trigonal CaRhO₆Cl (P312)
functional: GGA-PBEsol
Debye temperature from elastic constants: 533.8 K

tetragonal ScRhPt₂ (P4/mmm)
functional: optB88-vdW
Debye temperature from elastic constants: 352.6 K

monoclinic ordered Ba₁.₅Sr₀.₅HfS₄ (C2)
functional: GGA-PBEsol
Debye temperature from elastic constants: 179.5 K

monoclinic Lu₂HfO₅ (C2/c)
functional: GGA-PBEsol
Debye temperature from elastic constants: 373.3 K

orthorhombic ordered Sn₀.₂₅Ge₀.₃₇₅Si₀.₃₇₅ (Amm2)
functional: LDA
Debye temperature from elastic constants: 367.0 K

rhombohedral InAl₅Sb₆ (R3)
functional: GGA-PBEsol
Debye temperature from elastic constants: 259.6 K

tetragonal LaYCuZn (P4mm)
functional: HSE
Debye temperature from elastic constants: 241.2 K

orthorhombic Al₅Bi₃Se₃ (Pmm2)
functional: GGA-PBEsol
Debye temperature from elastic constants: 188.5 K

tetragonal YPt₂Zn (P4/mmm)
functional: GGA-PBEsol
Debye temperature from elastic constants: 223.2 K

orthorhombic ordered InP₀.₂₅As₀.₂₅Sb₀.₅ (Pmm2)
functional: PET-OMat-S+D3(BJ) (machine-learned potential)
Debye temperature from elastic constants: 212.9 K

Ba2MgS3 (Immm)
functional: GGA-PBEsol
Debye temperature from elastic constants: 263.4 K

tetragonal AuAg₂In (I4̄m2)
functional: GGA-PBEsol
Debye temperature from elastic constants: 185.3 K

tetragonal Pd₂CuIn (P4/mmm)
functional: GGA-PBEsol
Debye temperature from elastic constants: 332.8 K

LiNbO3-type MgTiO₃
functional: GGA-PBEsol
Debye temperature from elastic constants: 712.8 K
measured: MgTiO3 (R-3): Debye temperature 687 K (from elastic constants, from the density and sound velocities measured by Liebermann)

SnPtSe4 (Imma)
functional: GGA-PBEsol
Debye temperature from elastic constants: 204.2 K

rhombohedral YInS₂ (R3̄m)
functional: GGA-PBEsol
Debye temperature from elastic constants: 280.4 K

orthorhombic Cs₂CdS₂ (Ibam)
functional: GGA-PBEsol
Debye temperature from elastic constants: 131.8 K

CaCuZnAl (R3m)
functional: GGA-PBEsol
Debye temperature from elastic constants: 355.5 K

InAl3P2Sb2 (Cmm2)
functional: PET-OMAD-S (machine-learned potential)
Debye temperature from elastic constants: 300.4 K

BaLaMg2 (P4/mmm)
functional: r²SCAN
Debye temperature from elastic constants: 198.0 K

trigonal ordered Ga₀.₅Al₀.₅P (P3m1)
functional: GGA-PBEsol
Debye temperature from elastic constants: 465.6 K

Rb4NaH5 (R-3m)
functional: HSE
Debye temperature from elastic constants: 180.7 K

orthorhombic Sc₃GeSe₂ (Immm)
functional: GGA-PBEsol
Debye temperature from elastic constants: 402.3 K

P2SSe2 (Immm)
functional: GGA-PBEsol
Debye temperature from elastic constants: 380.3 K

rhombohedral ZnAl₂HfO₆ (R3)
functional: GGA-PBEsol
Debye temperature from elastic constants: 579.7 K

monoclinic LuTaO₄ (C2/m)
functional: GGA-PBEsol
Debye temperature from elastic constants: 330.6 K

BeMg3S2Se2 (R3m)
functional: GGA-PBEsol
Debye temperature from elastic constants: 307.8 K

HfPtSi (Imm2)
functional: PET-OMAD-S (machine-learned potential)
Debye temperature from elastic constants: 330.1 K

ZnTl2SiP4 (I-42m)
functional: rev-vdW-DF2
Debye temperature from elastic constants: 283.9 K

orthorhombic Mg₆ZnO₇ (Immm)
functional: GGA-PBEsol
Debye temperature from elastic constants: 832.7 K

tetragonal BeCdGe₂P₄ (I4̄)
functional: HSE
Debye temperature from elastic constants: 436.9 K

Cs2AuF (R-3m)
functional: WC
Debye temperature from elastic constants: 107.7 K